Calculated properties

PBE run on rutile-type nickel fluoride, +3% biaxial strain parallel to (001) (remark: doubtful) finished: E_strain = 5.665 meV atom⁻¹, ⟨σ∥⟩ (tension positive) = 2.877 GPa
PBEsol run on cubic strontium stannate, +1% uniaxial deformation along [111] finished: volume = 13.5 Å³ per atom; vs observed: unstrained SrSnO3 (Pnma): volume = 13.13 Å³/atom (diffraction)
r2SCAN run on SnTiSr₂O₆ in P4/mmm (remark: doubtful: it includes the strain energy of another functional's geometry) finished: formation energy from the elements = -2.98 eV/atom
PBEsol run on Lu₂YF₉ in P3̄m1 finished: conduction-band effective mass = 0.53 m₀